[PBE+D3(BJ)] 2H-SnS2 in P-3m1, -0.8% biaxial strain in the (0001) plane: cell volume per atom = 22 Å3/atom
[PET-MAD-S 1.6 (machine-learned potential)] ScAlN2 in P3m1: cell volume per atom = 10 Å3/atom
[PET-OMat-S (machine-learned potential)] Co₂Fe₃Ni in Cmmm, +3% [100] uniaxial strain: cell volume per atom = 12 Å3/atom
[MACE-MPA-0 (machine-learned potential)] Na₃PS₂Se₂ in Cc, Cc-ordered: cell volume per atom = 24 Å3/atom
[MACE-MPA-0 (machine-learned potential)] GaInS₃ in R3̄: cell volume per atom = 21 Å3/atom
[PBEsol] Ni4GeSi in P-6m2: cell volume per atom = 11 Å3/atom
[PBEsol] GeSi in Imm2: cell volume per atom = 21 Å3/atom
[MACE-MPA-0+D3(BJ) (machine-learned potential)] SnSi7C8 in P3m1, -1% uniaxial strain along [0001]: cell volume per atom = 11 Å3/atom
[PBEsol] Ag₂Ba₂BiP in P6̄m2, biaxially strained by +0.75% in the (112̄0) plane: cell volume per atom = 29 Å3/atom
[LDA] CdS in P63mc, at 1.5 GPa: cell volume per atom = 23 Å3/atom [experiment: CdS (F-43m) at ambient pressure: volume = 24.81 Å³/atom (diffraction)]
[SevenNet-l3i5 (machine-learned potential)] GaNbO₆Pb₂ in P4/mmm: cell volume per atom = 13 Å3/atom
[SevenNet-l3i5 (machine-learned potential)] Al₃As₂Sb in P3m1: cell volume per atom = 26 Å3/atom
[LAK] δ-AuSn in P63/mmc, -2% uniaxial strain along [11-20]: cell volume per atom = 25 Å3/atom [experiment: unstrained AuSn (P63/mmc): volume = 22.35 Å³/atom (diffraction)]
[PBE] ferroelectric orthorhombic hafnium oxide, biaxially strained by -1.2% in the (001) plane: cell volume per atom = 11 Å3/atom [experiment: unstrained HfO2 (P21/c): volume = 11.53 Å³/atom (diffraction)]
[PBEsol] lanthanum metaphosphate in C222₁: cell volume per atom = 14 Å3/atom [experiment: volume = 13.90 Å³/atom (diffraction)]
[PET-OMAD-S (machine-learned potential)] AuCuSn₂ in C2/m: cell volume per atom = 20 Å3/atom
[SCAN] As₃Ga₄Sb in P4̄3m: cell volume per atom = 24 Å3/atom
[PBE] MoPt₂ in Immm: cell volume per atom = 15 Å3/atom [experiment: volume = 14.77 Å³/atom (diffraction)]
[r²SCAN] C₅Hf₂NbTi₂ in R3m: cell volume per atom = 11 Å3/atom
[PET-OMat-S (machine-learned potential)] C₄NiSc₃ in Immm: cell volume per atom = 11 Å3/atom
[r2SCAN+rVV10] ReS₄V in P6̄m2, under 6 GPa: cell volume per atom = 16 Å3/atom
[LDA] GaSbSeTe₂ in R3m: cell volume per atom = 27 Å3/atom
[LDA] PbHgS2 in P3m1: cell volume per atom = 29 Å3/atom
[PBE] SnGe5 in C2/m: cell volume per atom = 26 Å3/atom